Computed values

## GeN₄Si₂ [Imma], -2.4% biaxial strain in the (001) plane, other dimensions held
GFN1-xTB (tight binding) results
energy relative to the unstrained cell: 18.87 meV/atom
mean in-plane stress, positive in tension: -14.16 GPa

## Hf3SiO8 [Immm]
HSE06@PBE results
calculated smallest direct gap: 4.624 eV

## Hf₃S₆Se₂Ta, 2D sheet
PBEsol results
work function: 5.27 eV

## IrNi [Fd3̄m]
MACE-MPA-0 (machine-learned potential) results
bulk modulus: 290 GPa

## AuPbAlAs2 [Pmmm]
PBE+D3(BJ) results
density of states within about 0.2 eV of the Fermi level: 0.356 states/eV per atom

## Sn5MgO6 [P4mm], +1.5% biaxial strain in the (001) plane
r²SCAN+D3(BJ) results
strain normal to the (001) plane: -1.450 %

## CdHgSTe [R3m], +3% biaxial strain in the (0001) plane
Stillinger-Weber (force field) results
volume: 30.2 Å³ per atom

## NbO₄Ti [I4̄m2]
SevenNet-0 (machine-learned potential) results
energy relative to the I41/a structure: -72.09 meV/atom

## spinel Cr₂MgO₄, -1.6% uniaxial strain along [111]
PET-OMat-S (machine-learned potential) results
remark: not the ground state
energy relative to the unstrained cell: 2.139 meV/atom
uniaxial stress, positive in tension: -3.907 GPa

## BiO₃Ru [R3m]
r²SCAN results
net magnetic moment: 0.20 μB per atom

## Ge3Si [P3m1], -1.5% biaxial strain in the (0001) plane
PBE0 results
calculated smallest direct gap: 1.748 eV

## Se₅TaV [I4mm], at 1.5 GPa
PET-OMAD-S (machine-learned potential) results
volume: 34.6 Å³ per atom

## Cu₃O₄V [I4̄2m]
PBE results
volume: 11.9 Å³ per atom

## AlLa₂O₆Sc [P4/mmm], at 5 GPa
PET-MAD-S 1.6 (machine-learned potential) results
remark: without LO-TO splitting
highest zone-center phonon frequency: 765 cm⁻¹

## GaInO₆Sc₂ [P6̄m2]
rSCAN results
hole mass (harmonic mean over directions): 1.274 m_e

## O₂Si [Cc]
GW (G0W0@PBE) results
calculated smallest direct gap: 8.702 eV
measured: O2Si (P42/mnm): optical gap = 8.75 eV (single crystal, 290 K, optical absorption threshold)

## AlGa₂Sb₃ [Imm2], at 8 GPa
PBEsol results
calculated smallest direct gap: 1.172 eV

## Si₄Ti₃W [Pmm2]
PBE results
lattice constant a: 3.011 Å
lattice constant b: 8.155 Å
lattice constant c: 4.860 Å
density: 6.119 g/cm³
mean distance to the nearest neighbour: 2.627 Å
shortest distance from Ti to its first shell of neighbours: 2.620 Å

## Co₂NiSi₆ [Cmcm]
MACE-MPA-0 (machine-learned potential) results
volume: 13.1 Å³ per atom

## Br₂Ca₄NSb [I4̄m2]
PBEsol results
mean electron effective mass: 0.41 electron masses

## CdO₆SnTi₂ [R3]
SevenNet-0 (machine-learned potential) results
elastic constant C44: 21.65 GPa

## HgO₂SeZr [P4/mmm]
LDA results
calculated band gap: 0.00 eV

## HfO₆Sr₂Ti [P4/mcc]
PBE results
formation energy: -3.34 eV per atom

## GaSiV₆ [Pm3̄], +1.5% biaxial strain in the (001) plane
PBE results
volume: 13.6 Å³ per atom

## HfO₈TiZr₂ [Pm], -1.5% biaxial strain in the (010) plane, other dimensions held
PBE results
calculated smallest direct gap: 3.056 eV

## C₂NbV [P6̄m2]
PBE results
volume: 10.3 Å³ per atom

## HfMo₂N₃ [C2/m], +1.6% biaxial strain in the (010) plane
PET-MAD-S 1.6 (machine-learned potential) results
volume: 10.9 Å³ per atom

## MoSe₆W [P4mm]
rSCAN results
remark: doubtful
density of states within about 0.2 eV of the Fermi level: 0.310 states/eV per atom

## S₂V, 2D sheet, +0.8% biaxial strain in its plane
SevenNet-l3i5 (machine-learned potential) results
energy relative to the unstrained cell: 1.034 meV/atom
mean in-plane stress, positive in tension: 0.691 N/m

## SSe₃Sn₄ [Pm]
GW (G0W0@PBEsol) results
calculated band gap: 0.87 eV
measured: SSe3Sn4 (alloy, Pnma): band gap = 0.99 eV (77 K)

## Pb6PAs3 [R-3m], +1% biaxial strain in the (0001) plane
PBEsol results
strain normal to the (0001) plane: -1.293 %

## ZrSiO4 [C2]
PBEsol0 results
calculated smallest direct gap: 7.170 eV